Calculated properties

NaNbS2 in P63/mmc by full matrix elements in PBEsol, on HSE06's bands → electron mobility from full matrix elements 130 cm²/(V s)
Y₂In in P6₃/mmc, No. 194 by r²SCAN+rVV10 → mean ε2 of the transitions between bands from 800 to 2500 nm 31.1, mean absorption of a small sphere in water from 700 to 1350 nm 5.7 μm² per μm³, mean absorption of a small sphere in water from 400 to 700 nm 18.5 μm² per μm³
Bi₃InS₆ in R3m, No. 160 by HSE → computed least direct gap 1.35 eV
Y₃Cu₂Ga(0001) in P3̄m1, No. 164 by r²SCAN → surface energy 1.18 J/m2
ThSiTe in I4/mmm, No. 139 by r²SCAN → volume 26.9 Å³/atom
Mg₂HgCdTe₄ in I4̄2m, No. 121 by Boltzmann equation in r²SCAN+rVV10 → share of the lattice thermal conductivity that is tunnelling between modes at 300 K by the Boltzmann equation in r2SCAN 4.74 %, ratio of the lattice thermal conductivity in r2SCAN with dispersion forces at 300 K in the best direction to that in the worst 1.44, lattice thermal conductivity in r2SCAN with dispersion forces at 300 K in the worst direction 1.26 W/(m K), mean width of the phonons, as a share of their frequency, in r2SCAN with dispersion forces at 300 K 2.4 %, mean lattice thermal conductivity at 300 K by the Boltzmann equation in r2SCAN 1.63 W/(m K)
Ga₂TeS₂ in I4₁md, No. 109 by TASK → computed excess of the least direct gap over the band gap in TASK 0.14 eV
RuO₂ in P4₂/mnm, No. 136 by GGA-PBEsol → bulk modulus 284 GPa; vs expt.: bulk modulus = 270 GPa (rutile, K' assumed 4)
Ni₂BiTe in P6̄m2, No. 187 by r²SCAN+rVV10 → ratio of the second-greatest to the greatest of the three principal plasma energies 1, share of sunlight that a flat surface absorbs 34 %, transmittance of daylight through a film 10 nm thick 31 %, plasmonic quality −ε1/ε2 at 633 nm 0.59, reflectance at 633 nm 65 %, contrast of the reflectance between polarisations at 633 nm 10 points
Sr₂ZrPt₇Ge₃(1 1 8) in I4̄m2, No. 119 by r²SCAN → surface energy 1.21 J/m2
GaBi2Te in P4/mmm by r²SCAN+rVV10 → shear modulus 18 GPa, Young's modulus 48 GPa
BaGa₂H₂ in P3̄m1, No. 164 by r²SCAN → density 5.28 g/cm³, energy above competing phases -92 meV/atom, cohesive energy 3.03 eV/atom, states at Fermi level 0.04 per eV per atom
Cu₂MnAl Heusler alloy by r²SCAN, for the best-conducting or the mean polarisation (remark: above a zero of ε1 at 2.41 eV that is too damped to count) → energy of the lowest plasmon for the best-conducting or the mean polarisation 15.16 eV
AgBTeS in Cc, No. 9 by r²SCAN → energy of formation -0.06 eV/atom
ZnIn₂SnO₆ in R3, No. 146 by HSE → computed least direct gap 3.07 eV, computed band gap with spin-orbit coupling 3.04 eV, density 7.03 g/cm³, energy above competing phases 45 meV/atom
Ba₂Si₃O₈ in P2₁/c, No. 14 by r²SCAN+rVV10 → largest acousto-optic figure of merit for longitudinal sound 2.05 10⁻¹⁵ s³/kg, largest Brillouin figure n⁷p²/ρv 87.2 10⁻⁹ m² s/kg, change of the mean refractive index with pressure 5.48 10⁻³ per GPa, largest stress-optic coefficient 5.87 per TPa
Ga4V2O9 in P-3c1, temperature: 300, mass of: V, mass: 69.7 by Boltzmann equation in r²SCAN+U, with V's mass set to 69.7 (remark: without scattering by spins) → lattice thermal conductivity along b at 300 K by the Boltzmann equation in r2SCAN+U, with one element's mass changed 5.04 W/(m K), lattice thermal conductivity along c at 300 K by the Boltzmann equation in r2SCAN+U, with one element's mass changed 8.59 W/(m K)
Ba₂CdAs₂ in Cmc2₁, No. 36 by HSE06+D3 → computed band gap 1.18 eV
TaSbO₅(1 1 2̄) in C2/c, No. 15 by r²SCAN+rVV10 → surface energy 1.19 J/m2
ScV15O24 in P1 by r²SCAN+U → density 4.84 g/cm³, energy above competing phases 10 meV/atom
SF₆ in C2/m, No. 12 by r²SCAN+rVV10 → volume 11.7 Å³/atom; vs expt.: volume = 12.64 Å³/atom (diffraction)
CaTaB₄ in P6/mmm, No. 191 by r²SCAN → ratio of the second-greatest to the greatest of the three principal plasma energies 1, share of sunlight that a flat surface absorbs 50 %, transmittance of daylight through a film 10 nm thick 27 %, plasmonic quality −ε1/ε2 at 633 nm 0.00, reflectance at 633 nm 53 %, contrast of the reflectance between polarisations at 633 nm 6 points
GaAlTe₃ in Cc, No. 9 by r²SCAN+rVV10 → shear modulus 19 GPa, Young's modulus 48 GPa
Fe₂Al₃Si in Fd3̄m, No. 227 by r²SCAN → density 4.75 g/cm³, energy above competing phases 8 meV/atom, cohesive energy 4.38 eV/atom, states at Fermi level 0.32 per eV per atom